Computed values

formula  symmetry  system  theory  remark  result  measured
SbSBr  P3m1  -  r²SCAN+rVV10  -  volume 28.1 Å³/atom  SbSBr (Pnma): volume 26.01 Å³/atom (diffraction)
Sc6Cu4AlIn  I4/mmm  -  DFT-HSE06  -  lowest optical phonon at the zone centre (negative if imaginary) 40.49 cm⁻¹  -
NiAg5 intermetallic  No. 65  +1.5% biaxial strain in the (001) plane  TM  -  density of states within about 0.2 eV of the Fermi level 0.382 states/eV per atom  -
K2MgH3F  Immm  at 6 GPa  DFT-PBEsol  without LO-TO splitting  highest zone-center phonon 1542 cm-1  -
Ba4GeAs  No. 123  -  DFT-r2SCAN  -  volume 41.7 Å³/atom  -
Cs2HfCl4Br2  No. 12  +2% biaxial strain in the (100) plane  DFT-r2SCAN  -  static dielectric constant 7.2  -
gold gallium sulfide (AuGaS2)  No. 122  -  MVS  -  electron effective mass 0.16 m_e  -
calcium vanadium oxide (Ca2VO3)  No. 12  -  DFT-HSE06  -  electron effective mass 0.86 m_e  -
RbK3N4F2  Cm  -  DFT-r2SCAN  -  lattice constant a 14.19 Å; lattice constant b 3.835 Å; lattice constant c 7.055 Å; density 2.577 g/cm³; mean distance to the nearest neighbour 2.077 Å; β of the conventional cell 94.91 °  -
CdZn5S4Te2  No. 8  -  DFT-PBEsol  -  electron effective mass 0.13 m_e  -
ScAg2Sb  P4/mmm  -  DFT-PBEsol  -  elastic Debye temperature 259.8 K  -
FeCu4In intermetallic  No. 216  -  DFT-r2SCAN  not the ground state  magnetic moment 0.56 μB/atom  -
Pd5InAs  P4/mmm  -  DFT-PBEsol  -  density of states within about 0.2 eV of the Fermi level 0.163 states/eV per atom  -
Mn4Pt3Ni  P4/mmm  -  DFT-r2SCAN  -  lowest optical phonon at the zone centre (negative if imaginary) 62.73 cm⁻¹  -
lithium cadmium gallium sulfide (LiCd2GaS4)  No. 121  -  HSE03  -  volume 22.9 Å³/atom  -
CaTaNO2  No. 99  -  DFT-HSE06  doubtful: two programs disagree under PBEsol  computed band gap 3.35 eV  CaTaNO2 (orthorhombic perovskite, Pnma): band gap 2.4 eV (powder, diffuse reflectance)
lead mercury selenide (PbHgSe2)  No. 160  -  rVV10  -  lowest optical phonon at the zone centre (negative if imaginary) 12.72 cm⁻¹  -
KAgTe  P4/nmm  -  DFT-PBEsol  -  electron effective mass 0.12 m_e  -
TiNb2Fe2Pd intermetallic  No. 107  -  GAM  doubtful: the cells may be in different spin or electronic states, so their differences needn't come from the stated change  energy of mixing from Ti3Fe2Pd and Nb3Fe2Pd in the P4/mmm structure 43.84 meV/atom  -
TiWAl intermetallic  No. 107  -  SevenNet-l3i5 (machine-learned potential)  doubtful: it relaxed to a cell whose proportions differ from the given one's by over 8%  shear modulus (Hill average) 50.03 GPa; Young's modulus (Hill average) 134.7 GPa; elastic constant C11 173.0 GPa; elastic constant C12 127.0 GPa; elastic constant C13 133.4 GPa; elastic constant C33 187.3 GPa  -
W5Cr  P4/mmm  -  r²SCAN+rVV10  -  volume 15.1 Å³/atom  -
TaGe2  I4/mcm  -  DFT-r2SCAN  -  density of states within about 0.4 eV of the Fermi level 0.541 states/eV per atom; Drude plasma energy (mean over directions) 5.099 eV; Drude plasma energy (in the basal plane) 4.780 eV; Drude plasma energy (along c) 5.682 eV; resistivity times mean free path, ρλ (mean over directions) 11.19 10⁻¹⁶ Ω m²; resistivity times mean free path, ρλ (in the basal plane) 12.13 10⁻¹⁶ Ω m²  -
Mg2SeTe  No. 156  -1.5% biaxial strain in the (0001) plane, other dimensions held  DFT-HSE06  -  computed smallest direct gap 2.655 eV  -
VCrNi8 intermetallic  No. 83  +2.4% biaxial strain in the (001) plane, other dimensions held  SevenNet-0 (machine-learned potential)  without LO-TO splitting  highest zone-center phonon 262 cm-1  -